When In₄TlBr₃I₂ (C2/m) is calculated with r2SCAN+SOC (remark: doubtful: it includes the strain energy of another functional's geometry), the enthalpy of formation is -0.75 eV/atom. When Al₂GaBN₄ (P3m1) is calculated with RPA@r2SCAN, the enthalpy of formation is -1.01 eV/atom. When lithium nickelate (LiNiO₂) (P2₁/c) is calculated with r2SCAN, the Li–neighbour distance averaged over the 6 closest atoms is 2.108 angstrom. When InGa2Al3As6 (Pmm2) is calculated with LDA, the computed electronic band gap is 0.73 eV. We ran PBEsol on TaPt2 (Immm) and found that its density of electronic states g(E) within roughly 0.2 eV on either side of the Fermi level is 0.503 states/eV per atom, its average band velocity magnitude at EF is 6.282 10⁵ m/s, its GH is 122.4 GPa, its Hill Young's modulus EH is 321.2 GPa, its ν_VRH is 0.312 and its longitudinal sound velocity vl (polycrystalline) is 4.693 km s⁻¹. When V₅Ge (Cmmm) (external pressure of 15 GPa) is calculated with MACE-MPA-0 (machine-learned potential), the lowest optical phonon frequency at Γ (imaginary shown as negative) is 139.2 cm^-1. When ordered Fe₂Sb₀.₅As₀.₅ (Imma) is calculated with PBEsol+SOC, the density of electronic states g(E) within roughly 0.4 eV on either side of the Fermi level is 0.982 states/eV per atom, the maximum local spin moment is 2.496 μB and the max. abs. orbital moment on a single atom is 0.077 μB. We ran SevenNet-l3i5 (machine-learned potential) on Au4Pd3 (I4/mmm) and found that its enthalpy of formation is -0.06 eV/atom. We ran AM05 on YMg₂As₂ (P-3m1) and found that its volume per atom is 21.9 A^3/atom. We ran HSE06 on Mn₃Sr₂As₂O₂ (I-4m2) and found that its enthalpy of formation is -1.60 eV/atom. When GaMn (P2₁3) (external pressure of 15 GPa) is calculated with r2SCAN (remark: without LO-TO splitting), the highest optical phonon frequency at Γ is 312 cm^-1. We ran r2SCAN+D3(BJ) on TeSe₂ (C2) and found that its distance from Te to its farthest first-shell neighbor is 2.604 angstrom. When zinc(II) oxide (ZnO) (biaxial ε∥ = +1.6%, (11-20) plane) is calculated with PET-OMAD-S (machine-learned potential), the volume per atom is 12.0 A^3/atom. As measured, unstrained ZnO (P63mc) has a volume of 11.90 Å³/atom (298 K, diffraction). We ran r2SCAN on Bi₂CsF₇ (Cmmm) (external pressure of 7.5 GPa) (remark: without LO-TO splitting) and found that its highest optical phonon frequency at Γ is 520 cm^-1. We ran PBEsol+U+SOC on ilmenite-type sodium manganese trichloride and found that its net magnetic moment μ is 1.00 μ_B/atom. When AcSr₂NaTe₂Se₂ (P2/m) (+1% [010] uniaxial strain) is calculated with DD-r2SCANH, the computed electronic band gap is 2.69 eV. We ran LDA on Mg4ZnO5 (Immm) (-3% biaxial strain in the (010) plane, other dimensions held) and found that its computed minimum direct band gap is 4.048 eV. We ran PBEsol on tetragonal Nb₄N₃ and found that its 300 K lattice-scattering resistivity in the basal plane is 27.41 μΩ·cm, its c-axis resistivity due to electron-phonon scattering at 300 K is 27.20 μΩ·cm, its λ is 0.715 and its electron mean free path at 300 K is 3.873 nm. In experiments on NbN0.75 (alloy), the resistivity is 109 μΩ cm (300 K). When τ-MnAl (P4/mmm) is calculated with LDA+SOC, the net magnetic moment μ is 1.14 μ_B/atom. We ran HSE06 on CoMoN2 (P63/mmc) (remark: without LO-TO splitting) and found that its highest optical phonon frequency at Γ is 773 cm^-1. We ran LDA on NaRb₅S₂Te (P4/mmm) and found that its enthalpy of formation is -1.00 eV/atom. When FeCsF₆ (R-3m) (lattice fixed to that of FrFeF₆) is calculated with B3LYP, the computed electronic band gap is 4.14 eV. When MoZr2N (Immm) is calculated with HSE06, the computed electronic band gap is 0.00 eV. We ran PET-OMAD-S (machine-learned potential) on PtRuP (F-43m) and found that its longitudinal sound velocity vl (polycrystalline) is 5.227 km s⁻¹, its transverse elastic wave velocity in the polycrystal is 2.462 km s⁻¹ and its ΘD (elastic) is 340.6 K.